Formula  Symmetry  System  Theory  Remark  Calculated least direct gap [eV]  experiment
h-terbium indate  -  structure from r2SCAN relaxation  G0W0 from PBE  4f levels left out  3.96  -
demicheleite-(Cl) (bismuth sulfochloride)  -  -  HSE06, corrected for spin-orbit coupling  it relaxed far from the starting structure  1.95  band gap = 1.89 eV (experimental value quoted from Springer Materials)
MnGeAs2  I-42d  -  PBE0  -  2.45  -
tetragonal thallium indium ditelluride  -  cell and ions relaxed in r2SCAN+rVV10  G0W0 from HSE06  -  1.44  -
BaCuSF  P4/nmm  -  PBE0  -  3.54  band gap = 3.2 eV (P4/nmm, 298 K, bulk, undoped)
chalcopyrite magnesium silicon phosphide  -  structure from r2SCAN relaxation  DD-r2SCANH  -  2.24  band gap = 2.34 eV (chalcopyrite, UV-vis-NIR transmittance)
Bi2Mo2O9  P21/c  -  vdW-DF-cx  -  2.62  optical gap = 2.7 eV (direct transition assumed, diffuse reflectance Tauc plot)
monazite-type strontium selenate  -  -  HSEsol  -  6.14  -
Ba2GaSe4  P2_1/c  cell and ions relaxed in r2SCAN+rVV10  G0W0 from r2SCAN, plus r2SCAN's shift by spin-orbit coupling  -  2.51  band gap = 1.63 eV (UV/vis/NIR diffuse reflectance)
KBiSe2  R-3m  -  DFT-PBEsol  -  1.43  KBiSe2 (alloy, Fm-3m): band gap = 0.84 eV (diffuse reflectance)
berndtite (tin disulfide)  P-3m1  -  DFT-PBE  -  1.80  smallest direct gap = 2.88 eV (CdI2 type, single crystal, forbidden direct transitions, optical absorption)
Ca5(BO3)3F  Cm  -  vdW-DF2  -  4.08  -
spinel mercury indium sulfide  -  -  AM05  -  0.72  smallest direct gap = 1.75 eV (optical reflection)
zirconium nickel tin half-Heusler  -  structure from r2SCAN relaxation  r2SCAN0  -  2.05  smallest direct gap = 1.0 eV (half-Heusler, single crystal, optical reflectivity with Kramers-Kronig analysis)
chalcopyrite AgFeSe2  I-42d  on the r2SCAN structure  CAM-B3LYP  -  4.40  -
rhombohedral silver tantalate  R3c  structure from r2SCAN relaxation  G0W0 from PBE  -  3.60  -
Cs2PdSe8  I41/acd  -  revPBE+D3  -  1.17  -
orthorhombic silver sulfate  -  -  r2SCAN+D4  -  1.96  -
NaCl-type strontium oxide  -  structure from r2SCAN relaxation  G0W0 from PBE  -  5.51  smallest direct gap = 5.79 eV (NaCl type, single crystal, 2 K, direct gap at X point)
IrAs3  Im-3  -  revPBE+D3  -  0.24  -
cristobalite-like boron phosphate  -  -  hybrid DFT (HSE06)  -  9.62  -
Pb7O4(BO3)Br3  C2/c  -  B3LYP  it relaxed far from the starting structure  3.62  -
mercurous sulfate (Hg2SO4)  P2/c  -  HSE06, corrected for spin-orbit coupling  -  4.27  -
YCl3  C2/m  -  r2SCAN+rVV10  -  5.12  -
half-Heusler HfNiSn  F-43m  -  HSE06+D3  -  1.49  -
CsYZnSe3  Cmcm  -  BEEF-vdW  -  2.20  band gap = 2.29 eV ((001) face, optical)
ZrCl4  P2/c  -  HSE06+D3  -  4.87  -
zinc telluride (ZnTe)  F-43m  cell and ions relaxed in r2SCAN+rVV10  r2SCAN with spin-orbit coupling  -  1.60  band gap = 2.25 eV (zinc blende)
KBaB5O9  P2_1/c  -  HSEsol  -  6.78  -
spinel zinc cobaltite  -  -  DFT-PBEsol  -  0.68  ZnCo2O4 (Fd-3m): band gap = 1.3 eV (film, x-ray photoemission and absorption with optical spectroscopy)
antifluorite lithium sulfide  -  -  PBE+D3  -  4.63  -
RbSb  P2_12_12_1  cell and ions relaxed in r2SCAN+rVV10  hybrid DFT (HSE06)  -  1.13  band gap = 0.88 eV